DFT results

formula  symmetry  case  functional  remark  result  expt.
RuIr2NbO8  Cmm2  -  MACE-MPA-0 (machine-learned potential)  -  formation energy from the elements -1.41 eV/atom  -
PdAu3  C2/m  biaxial ε∥ = +2.4%, (100) plane  GGA-PBE  -  lattice parameter a 9.322 Å; lattice parameter b 3.037 Å; unit-cell edge length c 10.14 Å; ρ 16.46 g/cm^3; mean nearest-neighbour distance 2.842 Å; shortest center-to-vertex distance in the Pd coordination polyhedron 2.840 Å  -
NbPF  P-6m2  -  PBE+D3(BJ)  -  D(E) averaged from about 0.2 eV below to about 0.2 eV above EF 0.425 states/eV per atom  -
WMoS6  P21  -  GGA-PBEsol  -  harmonic average of the effective mass of holes over crystal directions 0.974 m_0  -
In8Te3Se3S2  P3m1  +1.2% axial strain in the [1-100] direction  PBE+D3(BJ)  -  mean atomic volume 31.0 Å^3/atom  -
GeSi2O6  C2  -  GGA-PBEsol  -  mean atomic volume 13.1 Å^3/atom  -
Pd2TeSeS2  Pc  +1.2% axial strain in the [001] direction  DFT-LDA  -  calculated energy band gap 0.34 eV  -
LuVN2F2  P-4m2  -  GGA-PBE  -  ρ 6.933 g/cm^3; lattice parameter a 3.527 Å; unit-cell edge length c 5.619 Å; mean distance d_avg of the 4 nearest atoms from the V site 1.951 Å  -
GaPt7  Fm-3m  -  GGA-PBEsol  -  Poisson's ratio (Voigt–Reuss–Hill average) 0.377; polycrystalline longitudinal sound velocity 4.279 km s⁻¹; transverse wave speed cT in a polycrystalline solid 1.901 km s⁻¹; θD^el 259.6 K  -
ZrSnSe4  -  sheet  GGA-PBEsol  -  work function 5.84 eV  -
Fe2CoPd  Pmmm  -  MACE-MPA-0 (machine-learned potential)  -  lowest Γ-point phonon frequency excluding acoustic modes (imaginary reported as negative) 65.01 cm-1  -
GeSi2  C2/m  -  PBE0@PBE  -  calculated smallest valence-to-conduction band gap at the same k-point 2.291 eV  -
Mo7Co  Cmmm  -  MACE-MPA-0 (machine-learned potential)  without LO-TO splitting  ω_max(Γ) 228 cm-1  -
Ba2SrTi3O9  Amm2  -  GGA-PBE  -  calculated energy band gap 2.21 eV  -
rock-salt ZnO  -  biaxial ε∥ = +1.5%, (001) plane  PBE+D3(BJ)  -  mean atomic volume 10.0 Å^3/atom  unstrained ZnO (P63mc): volume 11.90 Å³/atom (298 K, diffraction)
MgZnO2  P3m1  biaxial ε∥ = -1%, (0001) plane  GGA-PBEsol  -  me* 0.27 m_0  -
NbWS4  Cm  +0.8% axial strain in the [001] direction  PBE+D3(BJ)  -  mean atomic volume 17.9 Å^3/atom  -
CaGa2ZrO6  I-42m  5 GPa  GGA-PBEsol  -  mean atomic volume 10.4 Å^3/atom  -
Co  Fm-3m  -  PET-OMat-S (machine-learned potential)  -  highest Gamma-point phonon wavenumber of the calculated cell 239.5 cm-1  -
Sn2HfRuO6  C2/m  -  GGA-PBE  -  mean distance d_avg of the 12 nearest atoms from the Sn site 2.878 Å  -
Nb2CN  R-3m  -  GGA-PBEsol  -  mean atomic volume 10.8 Å^3/atom  -
AgNiCuAl  P4mm  -  MACE-MPA-0 (machine-learned potential)  -  stiffness matrix element C44 74.80 GPa; Poisson's ratio (Voigt–Reuss–Hill average) 0.343; polycrystalline longitudinal sound velocity 4.614 km s⁻¹; transverse wave speed cT in a polycrystalline solid 2.258 km s⁻¹; θD^el 316.6 K  -
PtCuAl4  I422  -  GGA-PBE  -  mean atomic volume 15.7 Å^3/atom  -
Be5Hf  P6/mmm  strained +3% in shear between [1-100] and [0001]  MACE-MPA-0 (machine-learned potential)  -  strain energy 3.941 meV per atom; shear stress 4.146 GPa  -